Simulation summary

When Ga2Al2As3Bi (Pm) (-1% uniaxial strain along [100]) is calculated with PBE+D3(BJ), the computed band gap is 0.0 eV.
When 2H-WSe2 (P63/mmc) (+1.2% biaxial strain in the (0001) plane) is calculated with GW (G0W0 from PBE), the computed band gap is 1.2 eV. Experimentally, unstrained WSe2 (2H, P63/mmc) has a band gap of 1.2 eV.